First-principles data

* ZnLiN in F-43m, #216: GW (G₀W₀@LDA) calculated energy gap 1.69 eV; vs experimental value: band gap = 1.98 eV (photoacoustic spectroscopy)
* Hf2ZrS2Se4, sheet: optB86b-vdW calculated energy gap 0.80 eV
* SnSi4 in Cm, #8, -0.5% (010) biaxial strain: HSE06@PBE (remark: doubtful: the k-points may have missed a band edge, or a crossing of bands) calculated energy gap 0.80 eV
* Zn2ScTe3H in P-6m2, #187, at the lattice parameters of ScZn2Te3F: HSE calculated energy gap 0.00 eV
* AlCoNb2 in F-43m, #216: LDA calculated energy gap 0.00 eV
* Cd2Mg3O5 in Immm, #71: HSE calculated energy gap 2.68 eV
* InAlO3 in P63/mmc: GW (G₀W₀@PBE) calculated energy gap 4.08 eV
* ZnCd2SeTe2 in Imm2, #44, +3% (100) biaxial strain: GGA-PBE calculated energy gap 0.16 eV
* Ge3SiO8 in R-3: r2SCAN+D3(BJ) calculated energy gap 2.35 eV
* GaScO3 in R3c, #161: GGA-PBE calculated energy gap 3.57 eV
* wurtzite AlN in P63mc: mBJ calculated energy gap 5.20 eV; vs experimental value: band gap = 6.2 eV (2H, direct)
* Ti2CaSrO6 in I-42m, #121, -3.6% (001) biaxial strain, out-of-plane dimension fixed: HSE calculated energy gap 3.89 eV
* ZnSiN2 in P3m1, #156, +1.5% (0001) biaxial strain: GW (G₀W₀@PBE) calculated energy gap 1.79 eV
* HgZn2SeTe2 in P3m1, #156: HSEsol calculated energy gap 0.53 eV
* BiYTe3 in R3m, #160, +1.6% (0001) biaxial strain: GGA-PBE calculated energy gap 0.84 eV
* Sn2BiNbO6 in Pmm2: rVV10 calculated energy gap 1.53 eV
* MgPb3Se4 in R-3m, #166: GGA-PBE calculated energy gap 0.41 eV
* FeRuBi2O6 in R3, #146, +3% (0001) biaxial strain, out-of-plane dimension fixed: r²SCAN calculated energy gap 0.00 eV
* ceria (CeO2) in Fm-3m, +0.5% biaxial strain in the (001) plane: HSE calculated energy gap 3.54 eV; vs experimental value: unstrained CeO2 (Fm-3m): band gap = 3.15 eV
* HfSi2N4 in I-42d, #122: r2SCAN0 calculated energy gap 5.22 eV
* BiTl3Cl6 in Fm-3m, #225: WC calculated energy gap 1.53 eV
* MgCdSTe in R3m, #160: GGA-PBE calculated energy gap 0.76 eV
* AgCs2AsI6 in Fm-3m, #225, under 2 GPa: HSE06@PBE calculated energy gap 0.75 eV
* Bi2NbTa in Imm2, #44: HSE (remark: doubtful: the step to a band edge, which was taken from another method's bands, may not hold here) calculated energy gap 0.00 eV
* TiO2 in P6222, #180, +2% (10-10) biaxial strain, out-of-plane dimension fixed: B3LYP calculated energy gap 4.93 eV; vs experimental value: unstrained TiO2 (anatase, I41/amd): band gap = 3.2 eV (bulk)
* GeSiO4 in F-43m, #216, at the lattice parameters of SnSiO4: HSE06@PBE calculated energy gap 3.64 eV
* β-Si3N4 in P63/m, -0.8% biaxial strain in the (0001) plane: RPBE calculated energy gap 4.25 eV; vs experimental value: unstrained Si3N4 (amorphous): band gap = 5.0 eV (298 K)
* CaCN2 in R-3m, +1% biaxial strain in the (0001) plane: PBE0@PBE calculated energy gap 5.51 eV
* Ge3Si3N8 in Pm, -0.75% biaxial strain in the (100) plane: PBE+D3(BJ) calculated energy gap 3.33 eV
* GaInN2 in P-4m2, #115, +0.5% (001) biaxial strain: GW (G₀W₀@PBE) calculated energy gap 0.89 eV; vs experimental value: In0.5Ga0.5N (alloy, wurtzite, P63mc): band gap = 1.75 eV (film, 295 K, optical absorption)
* AlGaB2N4 in Cm, #8, ordered Cm structure with 54% unlike-atom pairs: HSE06@PBE calculated energy gap 5.41 eV
* scheelite-type HfSiO4 in I41/a, #88: GLLB-SC calculated energy gap 8.01 eV; vs experimental value: HfSiO4 (amorphous): band gap = 6.0 eV